Simulation summary

| crystal | symmetry | case | functional | remark | result | experimental value |
|---|---|---|---|---|---|---|
| rock-salt potassium bromide | Fm-3m, #225 | -3% [111] uniaxial strain | PBEsol | - | volume 34.9 Å³ per atom | unstrained KBr (Fm-3m): volume = 35.69 Å³/atom (diffraction) |
| C29H23OP | Cc, #9 | at p = 2 GPa | rVV10 | - | calculated band gap 3.34 eV | - |
| Cd3Be2STe4 | Cm, #8 | sheared by +3% between the [010] and [100] axes | r²SCAN | doubtful | hole mass (harmonic mean over directions) 0.322 m_e | - |
| melilite-type Sr2MnGe2OS6 | - | FM | HSE06 | doubtful: it includes the strain energy of another functional's geometry | formation energy -1.42 eV per atom | - |
| Sc2GeO5 | C2/c, #15 | +1% [010] uniaxial strain | r²SCAN | - | static dielectric constant 11.3 | - |
| Mo2Ga2C | P63/mmc | +0.8% uniaxial strain along [0001] | r²SCAN | - | volume 14.5 Å³ per atom | - |
| LaCoGe | P4/nmm, #129 | treated as non-magnetic | PBEsol | - | density of states within about 0.4 eV of the Fermi level 0.899 states/eV per atom; energy relative to the ferromagnetic start 21.90 meV per Co atom | - |
| lithium trisilicate (Li2Si3O7) | Pbcm, #57 | +1.6% [100] uniaxial strain | PBEsol | - | energy relative to the unstrained cell 0.789 meV/atom; uniaxial stress, positive in tension 1.317 GPa | - |
| AgCuBr6 | P312, #149 | - | LDA | - | density of states within about 0.2 eV of the Fermi level 1.431 states/eV per atom | - |
| wolframite-type magnesium molybdate | P2/c, #13 | - | TPSS | - | volume 11.1 Å³ per atom | MgMoO4 (C2/m): volume = 13.23 Å³/atom (293 K, diffraction) |
| NbHfPt2Se8 | C2/m, #12 | at the lattice parameters of NbHfPt2S8 | HSE06 | - | calculated band gap 0.00 eV | - |
| SnPb2STe2 | C2/m, #12 | - | HSE06 | - | calculated band gap 0.39 eV | - |
| Sn3CuPd2 | R-3c | - | WC | doubtful: it includes the strain energy of another functional's geometry | formation energy -0.39 eV per atom | - |
| Ce2PdIn8 | P4/mmm, #123 | -1.5% [100] uniaxial strain | PET-OMat-S (machine-learned potential) | - | energy relative to the unstrained cell 1.446 meV/atom; uniaxial stress, positive in tension -1.249 GPa | - |
| In2Ga2AlSb5 | C2221, #20 | +0.5% biaxial strain parallel to (001) | r²SCAN | - | lattice constant a 6.342 Å; lattice constant b 31.76 Å; lattice constant c 6.276 Å; density 5.280 g/cm³; mean distance to the nearest neighbour 2.709 Å; shortest distance from Al to its first shell of neighbours 2.674 Å | - |
| Hg2ZnSe3 | P-3m1, #164 | - | PET-OMAD-S (machine-learned potential) | - | lowest optical phonon at the zone centre (negative if imaginary) -57.75 cm⁻¹ | - |
| W2Mo2SSe7 | P3m1, #156 | ε_biax = +1.5% in the (0001) plane, all other strains zero | LDA | doubtful: the gap is so narrow that the bands may be inverted | electron effective mass 0.65 electron masses | - |
| CsMnOSe | P4/nmm, #129 | - | PBEsol+U+SOC | not the ground state | density of states within about 0.2 eV of the Fermi level 0.931 states/eV per atom; largest spin moment on one atom 4.430 μB; largest orbital moment on one atom, in size 0.068 μB | - |
| Lu3ScSb4 | Pm-3m, #221 | -3% [111] uniaxial strain | rMS-RPBEl | - | volume 27.0 Å³ per atom | - |
| 84R-carborundum | - | - | GFN1-xTB (tight binding) | - | calculated smallest direct gap 2.966 eV | SiC (cubic, F-43m): smallest direct gap = 6.0 eV (300 K) |
| SiH2Br2 | C2/c, #15 | at p = 6 GPa | r²SCAN | - | calculated smallest direct gap 5.128 eV | - |
| B6P5As | Cm, #8 | - | LDA | doubtful: it includes the strain energy of another functional's geometry | formation energy -0.37 eV per atom | - |
| V4CrIr5 | P4/mmm, #123 | - | PBEsol | - | volume 13.3 Å³ per atom | - |
| Cd4SSe2Te | P-4m2, #115 | - | PBEsol | - | volume 28.7 Å³ per atom | - |